DFT results

NdOs4B4 in P42/n
functional: PBE
bulk modulus: 257 GPa

CaCoSi in P4/nmm, #129
functional: r2SCAN+rVV10
volume per atom: 18.8 Å³/atom

rutile HfO2 in P42/mnm
functional: r2SCAN+rVV10
theoretical E_gap: 4.53 eV
experimental value: HfO2 (monoclinic, P21/c): band gap 5.8 eV

A-type Tb2O3
functional: r2SCAN
density ρ: 8.85 g/cm3
energy above the convex hull of competing phases: 39 meV/atom
experimental value: Tb2O3 (Ia-3): density 7.87 g/cm³

ThNi2 in P6/mmm, #191, ISPIN = 1
functional: r2SCAN
density ρ: 10.67 g/cm3
cohesive energy of the solid: 5.45 eV per atom
density of states at the Fermi level: 1.082 per eV per atom

VO2(M1)
functional: r2SCAN+U
density ρ: 4.64 g/cm3
energy above the convex hull of competing phases: -17 meV/atom
experimental value: density 4.65 g/cm³ (specific gravity)

YRh3B2 in P6/mmm
functional: PBE
theoretical E_gap: 0.00 eV

Li3AlTiO5 in Pna21, start: r²SCAN
functional: G0W0@r2SCAN
smallest direct quasiparticle gap from G0W0 on top of r2SCAN: 7.96 eV
Eg,dir − Eg (G0W0 on r2SCAN): 0.04 eV

Rb3LaV2O8 in P-3m1, #164
functional: HSE06
theoretical Eg (direct): 5.12 eV

CoZnGe in Imm2, #44
functional: r2SCAN
density ρ: 7.84 g/cm3
energy above the convex hull of competing phases: 37 meV/atom
cohesive energy of the solid: 3.40 eV per atom
density of states at the Fermi level: 0.39 per eV per atom

CrVO4 in Cmmm
functional: r2SCAN+U
volume per atom: 9.7 Å³/atom
experimental value: CrVO4 (Cmcm): volume 11.38 Å³/atom (diffraction)

KAuTe in Pmma, #51
functional: r2SCAN
E_f: -0.77 eV per atom

hexagonal Li3P
functional: LAK
density ρ: 1.48 g/cm3
energy above the convex hull of competing phases: -126 meV/atom
experimental value: density 1.43 g/cm³ (hexagonal)

Ag3SbS4 in P-43m
functional: r2SCAN
volume per atom: 24.2 Å³/atom

ZrTiFe4 in P-3m1
functional: r2SCAN
volume per atom: 14.2 Å³/atom

La8Ni2Sb5 in I-4, #82
functional: r2SCAN
volume per atom: 30.8 Å³/atom

RbBeAs in P63/mmc, #194
functional: r2SCAN+rVV10
shear modulus μ: 33 GPa
Young's modulus E: 78 GPa

Ag2Mn3O8 in C2/m
functional: r2SCAN+U
density ρ: 5.77 g/cm3
energy above the convex hull of competing phases: 36 meV/atom
density of states at the Fermi level: 0.21 per eV per atom

diaspore (AlO(OH)) in Pnma
functional: r2SCAN+rVV10
E_f: -2.55 eV per atom
experimental value: formation enthalpy -1003 kJ/mol (powder, calorimetry of the decomposition)

Cu2ZnGeSe4 in Pmn21
functional: r2SCAN
density ρ: 5.54 g/cm3
energy above the convex hull of competing phases: 11 meV/atom
cohesive energy of the solid: 3.34 eV per atom
experimental value: Cu2ZnGeSe4 (tetragonal): density 5.5 g/cm³ (experimental)

ThOF2 in P63/m
functional: r2SCAN
E_f: -4.26 eV per atom
experimental value: ThOF2 (phase not stated): formation enthalpy -398.8 kcal/mol, or -4.323 eV/atom

Mn4FeRh in Cmmm, #65
functional: r2SCAN
density ρ: 7.72 g/cm3
energy above the convex hull of competing phases: 71 meV/atom
cohesive energy of the solid: 3.99 eV per atom
density of states at the Fermi level: 0.60 per eV per atom

CuF2 in Pbca, #61
functional: r2SCAN+D4
largest site-resolved magnetic moment: 0.74 μB
spontaneous magnetization: 0.00 T
E(lowest non-FM order) − E(FM): -22 meV per magnetic atom
experimental value: CuF2 (monoclinic distorted rutile, P21/c): ordered moment 0.75 μB (for Cu, neutron powder diffraction)

Li5Cr2H13 in P1, #1
functional: r2SCAN
largest site-resolved magnetic moment: 1.61 μB
spontaneous magnetization: 0.00 T
E(lowest non-FM order) − E(FM): -2 meV per magnetic atom